First-principles data

crystal; symmetry; system; expt.; functional; remark; highest optical phonon frequency at Γ [cm^-1]
Rb3WO3F3; R3; -; -; PET-MAD-S 1.6 (machine-learned potential); without LO-TO splitting; 903
Pb6SSe5; C2/m; +1% (100) biaxial strain; -; HSE06 hybrid DFT; without LO-TO splitting; 164
SnPbGe2; Pmc2_1; -; -; HSE12; without LO-TO splitting; 236
CaPdGe; P6_3/mmc; -; -; DFT (PBEsol); without LO-TO splitting; 219
GaAl3Sb3As; Pmm2; +0.75% (100) biaxial strain; -; DFT (PBEsol); without LO-TO splitting; 338
chalcopyrite AgGaS2; I-42d; +1.5% uniaxial strain along [001]; unstrained AgGaS2 (I-42d): highest zone-centre phonon 368 cm⁻¹ (a transverse E mode); DFT-LDA; without LO-TO splitting; 360
MoPtNi2; I-4m2; -; -; HSE06 hybrid DFT; without LO-TO splitting; 257
In4NPAs2; P3m1; -; -; GFN1-xTB (tight binding); without LO-TO splitting; 420
HgZn4SSe4; R3m; -; -; CAM-B3LYP; without LO-TO splitting; 322
Pt6ZnSb; Fm-3m; -; -; DFT (PBEsol); without LO-TO splitting; 198
Ca2TaN3; C2/c; -; -; HSE06 hybrid DFT; without LO-TO splitting; 790
MgLa2Zn3Al4; P-4m2; -; -; HSE06 hybrid DFT; without LO-TO splitting; 326
monoclinic Ga2O3; -; -3% (001) biaxial strain; Ga2O3 (C2/m): highest zone-centre phonon 767 cm⁻¹ (at room temperature, by Raman scattering, on a single crystal); r2SCAN meta-GGA; without LO-TO splitting; 775
SrIrSn; P4/nmm; -; -; DFT (PBEsol); without LO-TO splitting; 187
Nb3CrC4; Pm-3m; -; -; SevenNet-0 (machine-learned potential); without LO-TO splitting; 495
CuAlI4; I-4; -; -; HSE06 hybrid DFT; without LO-TO splitting; 331
HfSeH2; R3m; -1.5% (0001) biaxial strain; -; BLYP; without LO-TO splitting; 1390
1T-ZrTe2; P-3m1; -; -; r2SCAN+D3(BJ); without LO-TO splitting; 217
Sb4Se3; R-3m; uniaxial [1-100] strain of -1%; -; r2SCAN+D3(BJ); without LO-TO splitting; 202
B2 RhAl; Pm-3m; -; -; rev-vdW-DF2; without LO-TO splitting; 273
Cs2KLa3Te6; C2/m; -; -; PET-MAD-S 1.6 (machine-learned potential); without LO-TO splitting; 126
LuNi2Si2; I4/mmm; uniaxial [100] strain of -2%; -; DFT (PBEsol); without LO-TO splitting; 438
rock-salt NaF; Fm-3m; -1.5% (111) biaxial strain; unstrained NaF (Fm-3m): highest zone-centre phonon 250.5 cm⁻¹; DFT (PBEsol); "doubtful; without LO-TO splitting"; 264
InSb3SeTe5; R3m; -; -; rVV10; without LO-TO splitting; 161
L12 Fe3Pt; Pm-3m; -1.5% (111) biaxial strain; -; DFT (PBEsol); without LO-TO splitting; 304
La3Au3Bi2SbH3; R3; -; -; DFT (PBEsol); without LO-TO splitting; 1387
AuAgCl6; R-3; -0.5% (0001) biaxial strain; -; DFT (PBEsol); without LO-TO splitting; 308
Hg3Zn2Se5; Imm2; -; -; Stillinger-Weber (force field); without LO-TO splitting; 308
CaMg2Cu3; P4/mmm; -; -; r2SCAN meta-GGA; without LO-TO splitting; 278
K2CdSiSe4; I-42m; -; -; PET-OMAD-S (machine-learned potential); without LO-TO splitting; 393
HfAlC2; P4/mmm; -; -; BEEF-vdW; without LO-TO splitting; 643
RhSn2; Fm-3m; -; -; HSE06 hybrid DFT; without LO-TO splitting; 165